- CdCs2Ge3S8 [P2_12_12_1, #19]: r²SCAN+D4 lattice constant a 7.454 Å, lattice constant b 12.565 Å, lattice constant c 17.155 Å [measured: a = 7.419, b = 12.51, c = 17.084 Å (293 K, diffraction, on the paper's own axes)]
- alpha-germanium(II) selenide: HSE06 (remark: of the electrons alone, at long wavelengths) refractive index 3.41, birefringence 0.263 [measured: refractive index 4.25 (at 589 nm)]
- B11 TiAu [P4/nmm]: PBEsol volume 16.4 Å³/atom [measured: TiAu (Pm-3m): volume 17.23 Å³/atom (diffraction)]
- Be4Si2O9H2 [Cmc2_1, #36]: MS2 elastic constant C33 235 GPa, elastic constant C44 94.9 GPa, elastic constant C66 64.2 GPa
- rock-salt europium monotelluride: PBEsol bulk modulus 39 GPa [measured: bulk modulus 40 GPa (298 K)]
- SnCoTi [F-43m, #216]: rev-vdW-DF2 formation energy -0.34 eV/atom
- Al2SiO6H2 [Pnma, #62]: rev-vdW-DF2 formation energy -2.53 eV/atom
- cadmium dichloride [R-3m, #166]: PET-OMAD, harmonic, on a structure that the potential relaxed and DFT didn't (remark: without LO-TO splitting) highest zone-center phonon 215 cm-1
- chalcopyrite copper indium disulfide [I-42d, #122]: PBEsol formation energy -0.51 eV/atom [measured: formation enthalpy -222 kJ/mol, or -0.574 eV per atom (give or take 0.034, from 902 to 1,110 K, by Knudsen-cell mass spectrometry)]
- purple tungsten oxide [P2/m, #10]: r2SCAN lattice constant a 14.055 Å, lattice constant b 3.785 Å, lattice constant c 17.722 Å, cell angle β 110.66 degrees [measured: a = 18.329, b = 3.784, c = 14.037 Å (polycrystal, powder X-ray diffraction, on the paper's own axes)]
- wulfenite (PbMoO4) [I41/a]: BEEF-vdW (remark: without LO-TO splitting) highest zone-center phonon 848 cm-1 [measured: highest zone-centre phonon 866 cm⁻¹ (powder, Raman)]
- Cs2Sb [Pnma]: HSE06, corrected for spin-orbit coupling (remark: it relaxed far from the starting structure) formation energy -0.47 eV/atom
- Cs2CO3 [P21/c]: PBE+D3 volume 21.5 Å³/atom [measured: volume 21.21 Å³/atom (diffraction)]
- lead chlorapatite (Pb5(PO4)3Cl): r²SCAN+D3 volume 14.9 Å³/atom [measured: volume 15.09 Å³/atom (diffraction)]
- Eu2O2(SO4) [C2/c]: r²SCANh magnetic moment 1.33 μB/atom
- cadmium monoantimonide [Pbca, #61]: r²SCANh bulk modulus 47 GPa
- thallium gallium ditelluride [I4/mcm, #140]: r²SCANh computed band gap 1.27 eV [measured: band gap 0.84 eV (thermal gap from electrical transport)]
- orthorhombic holmium orthocobaltite: PBEsol formation energy -2.42 eV/atom
- wurtzite cadmium monosulfide [P6_3mc, #186], geometry: r2SCAN-rVV10: HSE06 with spin-orbit coupling computed least direct gap 2.21 eV [measured: band gap 2.41 eV (wurtzite, direct)]
- orthoferrite TmFeO3: PBE+D3 lattice constant a 5.592 Å, lattice constant b 7.539 Å, lattice constant c 5.183 Å [measured: a = 5.576, b = 7.584, c = 5.251 Å (diffraction, on the paper's own axes)]
- cubic RbBH4 [F-43m]: optB86b-vdW elastic constant C33 37.9 GPa, elastic constant C44 5.2 GPa, elastic constant C66 5.2 GPa
- Li2Mo2O5(SeO3)2 [Pmn21]: PBEsol volume 13.1 Å³/atom
- AuTeI [P21/c]: revPBE (remark: it relaxed far from the starting structure) computed least direct gap 1.20 eV [measured: optical gap 0.9 eV (approximate value, spectral reflectance)]
- In2BaO4 [P2_1/c, #14], at the r2SCAN geometry: HSE06 with spin-orbit coupling computed band gap 2.71 eV [measured: band gap 2.8 eV (monoclinic, powder, diffuse reflectance)]